DFT results

Q: What does HSE06 give for arsenic at the tellurium position (next to 3 In) in silver indium telluride (AgIn5Te8) (space group P-42m, no. 111) (1 in 16)?
A: The computed electronic gap between occupied and empty levels is 0.000 eV, the total spin magnetic moment of the cell is 1 μB and the maximum local spin moment is 0.169 μB.

Task: estimate the DD-r2SCANH result for selenium at the silicon position in magnesium metasilicate post-perovskite (space group Cmcm, no. 63) (8.33% Se).
Answer: computed widest DOS gap near the Fermi level EF 5.658 eV and computed electronic gap between occupied and empty levels 5.658 eV
Measurements on undoped MgSiO3 (enstatite, Pbca) find a band gap of 8.8 eV (300 K, normal-incidence specular reflectance).

Q: What does PBEsol give for the (010) LaBiO2Se surface (space group P21/m, no. 11) (8.1 Å film)?
A: The VBM depth below vacuum is 4.35 eV.

Q: What does PBEsol give for a film with its surfaces parallel to the (100) planes of tungsten monoboride (about 10 Å thick, with Mo for the outermost W)?
A: The mean distance to the closest neighbouring atom is 2.055 angstrom, the distance between the outermost atomic planes is 7.825 angstrom and the shortest interatomic distance between a substituted site and the remainder of the film is 2.202 angstrom.

Q: What does r2SCAN give for the (10-10) surface of Y-Ir-Pd-Al compound Y3IrPd2Al3 (space group P-62m, no. 189) (18.1 Å film)?
A: The mean distance to the closest neighbouring atom is 2.713 angstrom, the separation of the film's two opposite outermost atomic planes is 16.91 angstrom and the shortest interatomic distance d_min is 2.591 angstrom.

Task: estimate the r2SCAN result for the (001) sodium hydrogen fluoride surface (space group Pnnm, no. 58) (10.3 Å film).
Answer: CBM depth below vacuum 0.91 eV

Task: estimate the HSE06 result for lanthanum at the barium position in Ba-Zn compound BaZn2 (space group Imma, no. 74) (1 in 8).
Answer: N(E) within ~0.4 eV of EF 0.595 states/eV per atom

Q: What does PET-OMat-S (machine-learned potential) give for Na substituting for Cr in C15 NbCr2 (space group Fd-3m) (1 in 16)?
A: The substitutional energy is 4.78 eV.

Q: What does LDA give for AlInB4N2Sb4 (space group Cm) (remark: doubtful: it includes the strain energy of another functional's geometry)?
A: The E_f is 0.04 eV/atom.

Q: What does LDA give for the Pt-In compound Pt2In3 (space group P-3m1, no. 164)?
A: The N(E) within ~0.2 eV of EF is 0.251 states/eV per atom.

Task: estimate the HSE06 result for a neutral vacancy on the zinc sublattice (site 2 of 3) in Y-Ag-Zn-Al compound Y2AgZn4Al3 (space group P-4m2, no. 115) (30-atom cell, from the pure elements) (remark: doubtful: it includes the strain energy of another functional's geometry).
Answer: energy of formation 0.80 eV

Task: estimate the PBEsol result for D019 Ti3Sn (space group P63/mmc, no. 194).
Answer: N(E) within ~0.2 eV of EF 1.077 states/eV per atom

Q: What does PBEsol give for barium copper cobalt fluoride (BaCuCoF6) (space group C2, no. 5)?
A: The B0 is 61 GPa.

Task: estimate the HSE06 result for a neutral hafnium-on-tantalum antisite defect in hafnium tantalum niobium nitride (HfTa2Nb3N6) (space group P-6m2, no. 187) (48-atom cell, from the pure elements) (remark: doubtful: it includes the strain energy of another functional's geometry).
Answer: energy of formation -0.90 eV

Q: What does mTASK give for the (100) ordered In0.6Al0.4P0.8As0.2 surface (space group C2, no. 5) (9.1 Å film)?
A: The VBM depth below vacuum is 4.41 eV.

Q: What does HISS give for zinc at the aluminum position (site 1 of 2) in Ga3AlN3As (space group Cm, no. 8) (1 in 4)?
A: The N(E) within ~0.4 eV of EF is 0.040 states/eV per atom.

Q: What does SCAN give for neutral interstitial germanium in GeAl2O4 (space group Ama2, no. 40) (42-atom cell, from the pure elements) (remark: doubtful: it includes the strain energy of another functional's geometry)?
A: The energy of formation is 4.24 eV.

Q: What does HSE06 give for chlorine at the iodine position (4-fold site) in ordered Rb0.6Li0.4I (space group Immm, no. 71) (1 in 25)?
A: The computed widest DOS gap near the Fermi level EF is 4.458 eV and the computed electronic gap between occupied and empty levels is 4.458 eV.

Task: estimate the GAM result for silicon at the nitrogen position (site 1 of 8) in ordered Sc0.5In0.5N (space group R3m, no. 160) (1 in 24) (remark: doubtful).
Answer: total spin magnetic moment of the cell 0.359 μB and maximum local spin moment 0.064 μB

Q: What does r2SCAN give for the (11-20) CsCaSbBr6 surface (space group P312, no. 149) (3.7 Å film)?
A: The VBM depth below vacuum is 6.57 eV.

Task: estimate the r2SCAN result for the (101) surface of magnesium platinum palladium boride (Mg2Pt4Pd2B) (space group I4/mmm, no. 139) (13.9 Å film) (remark: doubtful).
Answer: N(E) within ~0.2 eV of EF 0.449 states/eV per atom

Task: estimate the MACE-MPA-0 (machine-learned potential) result for hafnium titanium nitride (HfTi2N2) (space group Immm, no. 71).
Answer: E_f -1.56 eV/atom

Task: estimate the r2SCAN result for silver at the zinc position (next to 1 Al, 8 Au and 5 Zn) in Au-Zn-Al compound Au5Zn4Al (space group P4/mmm, no. 123) (1 in 16).
Answer: substitutional energy 0.15 eV

Q: What does HSE06 give for a neutral Cd vacancy (site 3 of 4) in Cd4Zn2S3Te3 (space group P1) (24-atom cell) (remark: doubtful: the run may have ended in a false, metastable or unconverged electronic or spin state)?
A: The computed widest DOS gap near the Fermi level EF is 1.408 eV and the computed electronic gap between occupied and empty levels is 0.000 eV.

Task: estimate the HSE06 result for Si substituting for Ge in Cu2CdGeS4 (space group I-42m) (1 in 4).
Answer: computed widest DOS gap near the Fermi level EF 1.797 eV and computed electronic gap between occupied and empty levels 1.797 eV
Experiment gives undoped Cu2CdGeS4 (Pmn21) a band gap of 2.04 eV (powder, external quantum efficiency edge).

Task: estimate the r2SCAN+rVV10 result for the (101) surface of Ti5Sb3 (space group I4/mcm) (12.0 Å film).
Answer: work function 4.10 eV

Task: estimate the r2SCAN+rVV10 result for the (10-11) surface of Ti-Ni compound Ti6Ni7 (space group R-3m, no. 166) (4.0 Å film).
Answer: N(E) within ~0.2 eV of EF 1.350 states/eV per atom

Q: What does MACE-MPA-0 (machine-learned potential) give for the Cr-Ir-Ru compound CrIr3Ru2 (space group Amm2, no. 38)?
A: The volume per atom is 13.9 Å³ per atom.

Q: What does HSE06 give for the (11-20) zinc metasilicate ilmenite surface (7.1 Å film)?
A: The mean distance to the closest neighbouring atom is 1.752 angstrom, the separation of the film's two opposite outermost atomic planes is 6.779 angstrom and the shortest interatomic distance d_min is 1.616 angstrom.

Q: What does HISS give for a film with its surfaces parallel to the (100) planes of mercury thallium chloride (HgTlCl) (about 9 Å thick (on the ordered crystal's own axes), with I for the outermost Cl)?
A: The computed Eg^dir is 1.877 eV.

Task: estimate the r2SCAN result for a neutral Co vacancy in Sc2Ru3Co (space group R-3m) (24-atom cell).
Answer: N(E) within ~0.4 eV of EF 0.852 states/eV per atom, electron spin polarization in an energy window around EF -17.52 %, total spin magnetic moment of the cell 2.215 μB and maximum local spin moment 1.448 μB

Task: estimate the SOGGA result for zinc at the gallium position (site 2 of 3) in Hf-Rh-Ga compound HfRh4Ga3 (space group P4/mmm, no. 123) (1 in 12) (remark: doubtful: it includes the strain energy of another functional's geometry).
Answer: substitutional energy 0.19 eV